Benchmark for Ca4As3 (Pbam)

### Volume
| source | value | notes |
|---|---|---|
| r2SCAN+rVV10 | 25.49 Å³/atom | calculated |
| measured | 25.64 Å³/atom | 150 K, diffraction |